First-principles data

| compound | space group | case | experimental value | theory | result |
|---|---|---|---|---|---|
| hexagonal close-packed Ti | - | -1.6% (0001) biaxial strain | unstrained Ti (P63/mmc): volume = 17.66 Å³/atom (diffraction) | PBEsol | mean atomic volume 16.4 A^3/atom |
| AgTi₃ | I4/mmm | - | AgTi3 (P4/mmm): volume = 17.31 Å³/atom (diffraction) | PBEsol | mean atomic volume 16.4 A^3/atom |
| Al₄CuIr | I422 | - | - | PBE | density of states N(E) averaged over approximately E_F ± 0.2 eV 0.361 states/eV per atom |
| Pd₅Sr | P6/mmm | - | - | LDA | density of states N(E) averaged over approximately E_F ± 0.2 eV 0.891 states/eV per atom |
| NaZnAs | P4/nmm | - | - | PBEsol | shear modulus (VRH average) 23.66 GPa; Hill-averaged Young's modulus 59.90 GPa; elastic constant C11 101.4 GPa; elastic constant C12 15.64 GPa; elastic constant C13 21.67 GPa |
| body-centered cubic V | - | +0.75% (110) biaxial strain | unstrained V (Im-3m): volume = 13.94 Å³/atom (diffraction) | MACE-MPA-0 (machine-learned potential) | mean atomic volume 13.3 A^3/atom |
| N₂SiZn | R3̄m | - | - | mBJ | electron effective mass m* 0.46 m_e |
| gamma-TiAl | P4/mmm | at 10 GPa | - | LDA | density of states N(E) averaged over approximately E_F ± 0.2 eV 0.836 states/eV per atom; ⟨v_F⟩ 3.968 10⁵ m/s |